Calculated properties

tetragonal MgTe (space group P42/mnm) / RS-DDH / calculated bandgap: 3.6 eV; vs measured: MgTe (F-43m): band gap = 3.6 eV
rhombohedral Cu2AgBa (space group R-3m) / HSE06 / calculated bandgap: 0.0 eV
CoB (space group I41/amd), +0.5% biaxial strain in the (001) plane / HSE06 / calculated bandgap: 0.0 eV; vs measured: unstrained CoB (Pnma): band gap = 0 eV (a metal, no gap)
Na2H16SO12 (space group P-1), +1.5% biaxial strain in the (001) plane / vdW-DF-C09 / calculated bandgap: 5.2 eV
AgIn6Sb (space group P4/mmm) / r2SCAN+SOC / calculated bandgap: 0.0 eV
trigonal GaBN2 (space group P3m1), (0001) plane strained biaxially by +1% / DSH / calculated bandgap: 5.2 eV
rhombohedral Ge3Si13 (space group R3m) / HSE06 / calculated bandgap: 1.1 eV
Ag3GeF7 (space group R3m), on the lattice of Ag3TiF7 / BEEF-vdW / calculated bandgap: 1.1 eV
orthorhombic Ga3PtY4 (space group Imm2), at p = 2 GPa / mBEEF / calculated bandgap: 0.0 eV
cubic Co (space group Fm-3m), -2% strain applied along the [001] axis / r2SCAN / calculated bandgap: 0.0 eV; vs measured: unstrained Co (A1, Fm-3m): band gap = 0 eV (metallic, no gap)
A15 PtNb3, (110) plane strained biaxially by -1% / HSE06 / calculated bandgap: 0.0 eV; vs measured: unstrained PtNb3 (A15, Pm-3n): band gap = 0 eV (a metal, no gap)
In2Te3 (space group Imm2) / BEEF-vdW (remark: doubtful: the gap is so narrow that the bands may be crossed or inverted) / calculated bandgap: 0.1 eV; vs measured: In2Te3 (F-43m): band gap = 1.0 eV (298 K)
WCoGe (space group Pnma) / AM05 / calculated bandgap: 0.0 eV
rhombohedral GeSn6C (space group R3m), at p = 8 GPa / PBEsol / calculated bandgap: 0.0 eV
Cd5S4Se (space group R3m), +1% biaxial strain in the (0001) plane, other dimensions held / r2SCAN / calculated bandgap: 1.2 eV
cubic AlTlCs2Cl6 (space group Fm-3m), (111) biaxial strain, ε_∥ = +1.5%, ε_⊥ = 0 / DD-PBE0 / calculated bandgap: 6.1 eV